* Cu₂Te (Fm3̄m): PET-OMat-S (machine-learned potential) (remark: without LO-TO splitting) highest zone-center phonon frequency 109 cm⁻¹
* TaPbSe₂ (P6̄m2), -2% uniaxial strain along [11-20]: PBEsol (remark: without LO-TO splitting) highest zone-center phonon frequency 284 cm⁻¹
* HfSb (Pm3̄m): CHGNet 0.3.0 (machine-learned potential) (remark: without LO-TO splitting) highest zone-center phonon frequency 63 cm⁻¹
* ordered CdIn₀.₅Ga₁.₅O₄ (R3̄m): PBEsol (remark: without LO-TO splitting) highest zone-center phonon frequency 656 cm⁻¹
* PbCaHf₂O₆ (P4/mmm): MACE-MPA-0 (machine-learned potential) (remark: without LO-TO splitting) highest zone-center phonon frequency 812 cm⁻¹
* perovskite BaZrS₃, +1% biaxial strain in the (100) plane: r2SCAN (remark: without LO-TO splitting) highest zone-center phonon frequency 367 cm⁻¹
* ordered Ge₀.₆₂₅Si₀.₃₇₅ (P3m1): GFN1-xTB (tight binding) (remark: without LO-TO splitting) highest zone-center phonon frequency 430 cm⁻¹
* HfZr₂Nb₂N₅ (I4mm): SevenNet-l3i5 (machine-learned potential) (remark: without LO-TO splitting) highest zone-center phonon frequency 513 cm⁻¹
* HfV₂Nb₂N₅ (I4mm): SevenNet-l3i5 (machine-learned potential) (remark: without LO-TO splitting) highest zone-center phonon frequency 651 cm⁻¹
* WS₂ (P6₃/mmc), -1.2% biaxial strain in the (0001) plane: GFN1-xTB (tight binding) (remark: without LO-TO splitting) highest zone-center phonon frequency 456 cm⁻¹ [experiment: WS2 (P63/mmc): highest zone-centre phonon 438 cm⁻¹ (at 300 K, by infrared reflectance, on a pressed pellet)]
* CaZn2P2 (P-3m1), +3% biaxial strain in the (10-10) plane, other dimensions held: PBEsol (remark: without LO-TO splitting) highest zone-center phonon frequency 280 cm⁻¹
* hcp Co (P6₃/mmc): PET-OMat-S (machine-learned potential) (remark: without LO-TO splitting) highest zone-center phonon frequency 264 cm⁻¹
* ordered Si₀.₅Ge₀.₅ (P3m1): Tersoff (force field) (remark: without LO-TO splitting) highest zone-center phonon frequency 516 cm⁻¹ [experiment: Si0.5Ge0.5 (diamond-type random alloy, Fd-3m): highest zone-centre phonon 490 cm⁻¹ (film, 300 K, Raman scattering)]
* InCu₇O₄ (C2/m), -1% biaxial strain in the (001) plane: r2SCAN (remark: without LO-TO splitting) highest zone-center phonon frequency 661 cm⁻¹
* ordered Ga₀.₅Al₀.₅P₀.₅Sb₀.₅ (P3m1): PBE (remark: without LO-TO splitting) highest zone-center phonon frequency 412 cm⁻¹
* half-Heusler TiNiSn, +2.25% biaxial strain in the (001) plane: rev-vdW-DF2 (remark: without LO-TO splitting) highest zone-center phonon frequency 240 cm⁻¹ [experiment: unstrained TiNiSn (F-43m): highest zone-centre phonon 255 cm⁻¹ (Raman spectroscopy)]
* ordered W₀.₅Mo₀.₅Te₂ (Cm), at 3 GPa: PBE+D3(BJ) (remark: without LO-TO splitting) highest zone-center phonon frequency 283 cm⁻¹
* anatase-type ZrO₂: rigid-ion Morse (force field) (remark: without LO-TO splitting) highest zone-center phonon frequency 885 cm⁻¹ [experiment: ZrO2 (monoclinic, P21/c): highest zone-centre phonon 753 cm⁻¹ (powder, Raman spectroscopy)]
* InGaPAs (P-4m2), +1.5% biaxial strain in the (001) plane, other dimensions held: PBEsol (remark: without LO-TO splitting) highest zone-center phonon frequency 327 cm⁻¹
* In₄AsN₃ (P4̄3m), +2.25% uniaxial strain along [111], other dimensions held: PET-MAD-S 1.6 (machine-learned potential) (remark: without LO-TO splitting) highest zone-center phonon frequency 466 cm⁻¹
* CuSn (P6₃/mmc), on the lattice of AuSn: PET-OMAD-S (machine-learned potential) (remark: without LO-TO splitting) highest zone-center phonon frequency 115 cm⁻¹
* LiInO₂ (I4₁/amd), +1% uniaxial strain along [001]: PBEsol (remark: without LO-TO splitting) highest zone-center phonon frequency 546 cm⁻¹
* Ba2LaAg5O6 (C2/m): MACE-MPA-0 (machine-learned potential) (remark: without LO-TO splitting) highest zone-center phonon frequency 490 cm⁻¹
* Ti₂VCN₂ (P3̄m1): PET-OMat-S (machine-learned potential) (remark: without LO-TO splitting) highest zone-center phonon frequency 662 cm⁻¹